GaFeCo₂ in P4/mmm by HISS => net spin moment 1.51 Bohr magnetons per atom; vs experiment: GaFeCo2 (Fm-3m): saturation moment per atom = 1.29 μB (at 4.2 or 5 K)
Li2CrOF5 in Cm by DFT (r2SCAN) => net spin moment 0.11 Bohr magnetons per atom
PtCuPd₄Fe₂ in Cmmm, at 16 GPa by PBEsol+SOC => net spin moment 0.93 Bohr magnetons per atom
ZnCoMn₂ in P4mm, at 10 GPa by DFT (PBEsol) (remark: doubtful) => net spin moment 0.37 Bohr magnetons per atom
PbMoO₂ in C2/m by MS0 => net spin moment 0.00 Bohr magnetons per atom
Ga₂Ce₆ON in Fm3̄m by MS-PBEl => net spin moment 0.44 Bohr magnetons per atom
Ga₂Mn in P4/mmm by rSCAN => net spin moment 0.68 Bohr magnetons per atom
VPd3 in Pm-3m, +1.5% uniaxial strain along [111] by DFT (r2SCAN) (remark: not the ground state; doubtful) => net spin moment 0.35 Bohr magnetons per atom
CrZnF₆ in R3̄, +2.4% uniaxial strain along [0001], other dimensions held by DFT (r2SCAN) => net spin moment 0.25 Bohr magnetons per atom
NiCo₂Ru₂ in P2/m by PBEsol+SOC => net spin moment 0.75 Bohr magnetons per atom
FeNiSe₂ in P4̄m2 by rVV10 (remark: not the ground state) => net spin moment 0.42 Bohr magnetons per atom
Ni₃Co in R3̄m, +0.8% biaxial strain in the (0001) plane by DFT (r2SCAN) => net spin moment 0.99 Bohr magnetons per atom; vs experiment: unstrained Ni3Co (alloy, Fm-3m): saturation moment per atom = 0.9625 μB (magnetic induction)
copper(II) molybdate-III, -4.5% biaxial strain in the (010) plane, other dimensions held by DFT (LDA) (remark: not the ground state) => net spin moment 0.00 Bohr magnetons per atom
NbV in Fd3̄m, on the lattice of TaNb by DFT (r2SCAN) (remark: doubtful) => net spin moment 0.76 Bohr magnetons per atom
CdAu₂Ce in Fm3̄m by DFT (PBEsol) (remark: doubtful) => net spin moment 0.11 Bohr magnetons per atom
RuNO₂F₆ in Cmmm by r2SCANh => net spin moment 0.30 Bohr magnetons per atom